{"formula": "Ba2MgS3", "sg": "P-3m1", "case": "on the lattice of Sr2MgS3", "xc": "r2SCAN0+SOC", "computed Eg [eV]": 3.43}
{"formula": "W4VC5", "sg": "P-6m2", "xc": "r2SCAN-L", "DOS within ~0.2 eV of EF [states/eV per atom]": 0.328}
{"formula": "SrNiRuGe2", "sg": "I-4m2", "xc": "HSE06", "bulk modulus B [GPa]": 84}
{"formula": "bismuthyl fluoride", "sg": "P6_3mc", "xc": "PBEsol", "ΔHf [eV/atom]": -1.74}
{"formula": "ZrIr2SSe5", "sg": "Cm", "xc": "r2SCAN+rVV10", "average volume per atom [Å3/atom]": 21.4}
{"formula": "monoclinic zinc molybdenum oxide", "case": "+1.5% uniaxial strain along [001]", "xc": "r2SCAN", "average volume per atom [Å3/atom]": 10.9, "lab value": "unstrained ZnMoO4 (P-1): volume 14.27 Å³/atom (diffraction)"}
{"formula": "Li2ClI", "sg": "I-42d", "case": "-1.5% biaxial strain in the (001) plane", "xc": "GW (G0W0@r2SCAN)", "computed Eg [eV]": 7.03}
{"formula": "ZrPd5Ga", "sg": "P4/mmm", "xc": "SevenNet-0 (machine-learned potential)", "C44 [GPa]": 44.36, "VRH Poisson's ratio": 0.383, "isotropic aggregate VP [km s⁻¹]": 4.568, "transverse elastic wave velocity in the polycrystal [km s⁻¹]": 1.988, "Debye temperature ΘD from the average sound velocity [K]": 260.8}
{"formula": "KAs4O6Br", "sg": "P6/mmm", "case": "on the lattice of KAs4O6Cl", "xc": "r2SCAN", "computed Eg (direct) [eV]": 3.866}
{"formula": "Pb4O2F2IBr", "sg": "Cmm2", "xc": "HSEsol", "average volume per atom [Å3/atom]": 22.2}
{"formula": "Ag2HgGeSSe3", "sg": "Cm", "case": "-0.5% biaxial strain in the (001) plane", "xc": "r2SCAN", "computed Eg [eV]": 0.23}
{"formula": "Zr2As", "sg": "I4/mmm", "case": "at 8 GPa", "xc": "SOGGA11", "frequency of the lowest Γ-point optical mode (negative values denote imaginary frequencies) [cm-1]": 95.84}
{"formula": "Cs2AlH5", "sg": "P4/mmm", "xc": "PBEsol", "average volume per atom [Å3/atom]": 18.9}
{"formula": "Mg2Y6Ga3Si", "sg": "I4mm", "xc": "PBEsol", "DOS within ~0.4 eV of EF [states/eV per atom]": 0.672, "Hill shear modulus [GPa]": 28.68, "aggregate Young's modulus Y (VRH) [GPa]": 74.31, "maximum zone-centre vibrational frequency of the computational cell [cm-1]": 235.8, "enthalpy of mixing ΔH_mix from the P4/mmm end members MgY3Ga2 and MgY3Si2 [meV per atom]": -2.469, "VRH Poisson's ratio": 0.295}
{"formula": "Sr2ZrTiO6", "sg": "C2/m", "case": "-1.6% biaxial strain in the (001) plane", "xc": "r2SCAN", "largest Sr–ligand distance in the first coordination shell [angstrom]": 2.619, "perpendicular strain ε⊥ along the (001) normal [%]": 1.210}
{"formula": "ZrIn2Ga", "sg": "P4/mmm", "xc": "HSE06", "remark": "doubtful: it includes the strain energy of another functional's geometry", "ΔHf [eV/atom]": -0.33}